| Compound | Space group | System | Theory | Remark | Result | experimental value |
|---|---|---|---|---|---|---|
| 2H-AgGaO2 | P63/mmc | - | r2SCAN meta-GGA | - | mean κ_lat (T = 300 K) 23.22 W/(m·K); phonon thermal conductivity perpendicular to the c-axis at 300 K 21.20 W/(m·K); c-axis κ_lat at 300 K 27.26 W/(m·K); isotropic average of the lattice thermal conductivity tensor at 300 K in the absence of isotopic disorder 23.55 W/(m·K) | - |
| B6P2AsSb3 | P3m1 | -0.8% biaxial strain in the (10-10) plane | HSE06 hybrid DFT | - | theoretical Eg 0.52 eV | - |
| rocksalt ZrC | Fm-3m | - | DFT-LDA | - | DOS near EF (about ±0.4 eV) 0.160 states/eV per atom | - |
| La6Sc2SO | Fm-3m | - | MACE-MPA-0 (machine-learned potential) | - | shear modulus (VRH average) 26.48 GPa; VRH-averaged elastic modulus E 67.90 GPa; maximum zone-centre vibrational frequency of the computational cell 290.1 cm-1; νH 0.282; longitudinal sound speed in the polycrystalline material 4.023 km/s; transverse elastic wave velocity in the polycrystal 2.217 km/s | - |
| Ga3P2As | P3m1 | (0001)-plane biaxial strain: -0.75% | PET-OMAD-S (machine-learned potential) | - | mean κ_lat (T = 300 K) 33.71 W/(m·K); phonon thermal conductivity perpendicular to the c-axis at 300 K 35.74 W/(m·K); c-axis κ_lat at 300 K 29.63 W/(m·K); isotropic average of the lattice thermal conductivity tensor at 300 K in the absence of isotopic disorder 34.74 W/(m·K) | - |
| ordered SnS1.5Te0.5 | Pmn21 | - | HSE06+D3(BJ) | - | average volume per atom 24.2 Å3/atom | - |
| W4Ti3 | R3m | - | EAM (force field) | - | minimum optical phonon frequency ω_min at the Γ point (imaginary modes negative) 116.0 cm-1 | - |
| BeZnCd2S2Se2 | Pm | - | PET-OMAD-S (machine-learned potential) | - | formation energy -0.70 eV per atom | - |
| Be2SSe | P-4m2 | +0.8% uniaxial strain along [110] | HSE06 hybrid DFT | - | theoretical Eg 3.43 eV | - |
| Sr4AsBiO | I4mm | - | DFT-LDA | - | average volume per atom 28.2 Å3/atom | - |
| Mg2SCl2 | P-3m1 | - | PET-OMAD-S+D3(BJ) (machine-learned potential) | without LO-TO splitting | highest-frequency Γ mode without LO–TO splitting 384 cm-1 | - |
| Mg2Cd2SeTe3 | Fmm2 | - | HISS | - | theoretical Eg 2.57 eV | - |
| YAuSe2 | C2/m | - | HSE06 hybrid DFT | - | theoretical Eg (direct) 3.274 eV; reciprocal of the direction-averaged inverse hole effective mass 0.418 m_0; shear modulus (VRH average) 10.18 GPa; VRH-averaged elastic modulus E 28.58 GPa; νH 0.404; longitudinal sound speed in the polycrystalline material 3.238 km/s | - |
| hexagonal GaN | - | - | PBEsol on HSE06 bands + spin-orbit coupling | - | 300 K electron mobility averaged over x, y and z 1801 cm²/Vs; 300 K electron mobility parallel to the basal plane 1856 cm²/Vs; electron mobility (∥ c, 300 K) 1691 cm²/Vs; directionally averaged hole mobility at 300 K 62.10 cm²/Vs; basal-plane μp at 300 K 66.60 cm²/Vs; μh,c (300 K) 53.11 cm²/Vs | electron mobility 1265 cm²/(V s) (295 K, Hall mobility), electron mobility 900 cm²/(V s) (bulk), electron mobility 900 cm²/(V s) (bulk material), hole mobility 30 cm²/(V s) (wurtzite, highest value), hole mobility 30 cm²/(V s) (wurtzite, 300 K), hole mobility 10 cm²/(V s) (hexagonal, 300 K) |
| ordered Sc0.6In0.4N | R-3m | - | BLYP | doubtful: it includes the strain energy of another functional's geometry | formation energy -1.14 eV per atom | - |
| Sc2O | P4/nmm | - | TM | - | formation energy -2.01 eV per atom | - |
| Mo2RuCu | Fm-3m | - | HSE06 hybrid DFT | without LO-TO splitting | highest-frequency Γ mode without LO–TO splitting 198 cm-1 | - |
| Li3Ti3Ir3SnSi2 | Imm2 | under biaxial strain of +2.25% in the (100) plane, other dimensions fixed | DFT (PBEsol) | - | minimum optical phonon frequency ω_min at the Γ point (imaginary modes negative) 93.81 cm-1 | - |
| Sr6Ca2N4Se | R3m | under biaxial strain of +1.6% in the (0001) plane, other dimensions fixed | DFT (PBEsol) | - | energy difference ΔE with respect to the unstrained lattice 3.828 meV atom⁻¹; half-trace of the in-plane stress tensor (compression negative) 1.431 GPa | - |
| TaZr4Zn3 | P4/mmm | - | PET-OMat-S (machine-learned potential) | - | single-crystal elastic constant C11 117.0 GPa; single-crystal elastic constant C12 117.1 GPa; single-crystal elastic constant C13 94.52 GPa; single-crystal elastic constant C33 115.8 GPa; single-crystal elastic constant C44 61.59 GPa | - |
| LaYPtPd | F-43m | - | HSE06 hybrid DFT | - | theoretical Eg 0.00 eV | - |
| KZrF5 | Immm | - | DD-r2SCANH | - | theoretical Eg (direct) 12.84 eV | - |
| TlTaF6 | Fm-3m | - | DFT (PBEsol) | - | bulk modulus B0 16 GPa | - |
| GaCuOS | R-3m | in the ScCuOS lattice | optB88-vdW | - | theoretical Eg 0.00 eV | - |
| Rb2Li2SnO4 | C2/m | - | RPA@r2SCAN | - | formation energy -1.90 eV per atom | - |
| Cu2Al2S2TeSe | P1 | - | HSE06 hybrid DFT | - | theoretical Eg (direct) 2.315 eV | - |
| Al4PAs2Sb | R3m | - | MACE-MPA-0 (machine-learned potential) | - | shear modulus (VRH average) 32.29 GPa; VRH-averaged elastic modulus E 84.79 GPa; single-crystal elastic constant C11 125.0 GPa; single-crystal elastic constant C12 52.93 GPa; single-crystal elastic constant C13 47.31 GPa; single-crystal elastic constant C33 134.8 GPa | - |
| Ag2MgSiS3Se | Cm | - | DFT-LDA | - | average volume per atom 21.3 Å3/atom | - |
| RhIr7 | Fm-3m | - | GFN1-xTB (tight binding) | without LO-TO splitting | highest-frequency Γ mode without LO–TO splitting 164 cm-1 | - |
| ordered Ni2Ge0.5Si0.5 | P4/mmm | - | DFT (PBEsol) | - | calculated density 7.388 g/cm³; mean nearest-neighbour (NN) spacing 2.285 Å; unit-cell edge length a 3.623 Å; c 5.745 Å; mean distance between the nickel site and the 4 closest atoms 2.312 Å | - |
| Mg2ZrRh4Ge | P4/mmm | - | HSE06 hybrid DFT | - | DOS near EF (about ±0.2 eV) 0.180 states/eV per atom; shear modulus (VRH average) 77.84 GPa; VRH-averaged elastic modulus E 203.4 GPa; single-crystal elastic constant C11 274.7 GPa; single-crystal elastic constant C12 112.7 GPa; single-crystal elastic constant C13 138.6 GPa | - |
| rhombohedral Ba2BiSbO6 | - | (0001)-plane biaxial strain: -2% | DFT (PBEsol) | - | minimum optical phonon frequency ω_min at the Γ point (imaginary modes negative) -64.46 cm-1; average high-frequency dielectric constant 5.473; n_avg (long-wavelength limit, mean over directions) 2.339; birefringence (ne − no) -0.002 | - |